DFT results

PET-OMat-S (machine-learned potential) predicts that YCo4Ga intermetallic (F-43m, no. 216) (ε_[001] = -3%, uniaxial) has a lowest zone-center optical phonon frequency (negative if imaginary) of 104.3 cm^-1. GW (G0W0 from r²SCAN) predicts that gallium oxide (Ga2O3) (Pbcn, no. 60) (ε_[001] = +1%, uniaxial) has a theoretical E_gap of 4.6 eV. When unstrained Ga2O3 (β, monoclinic) is measured, the band gap is 4.8 eV (approximate). PET-OMat-S (machine-learned potential) predicts that C1 Cd1 N2 (R-3m, no. 166) (under biaxial strain of +3% in the (11-20) plane) has an average volume per atom of 14 Å³/atom. Measurements on unstrained C1 Cd1 N2 (R-3m) find a volume of 13.10 Å³/atom (diffraction). DFT-PBEsol gives lithium strontium copper oxide (LiSr2CuO4) (P4/mmm, no. 123) an average volume per atom of 13 Å³/atom.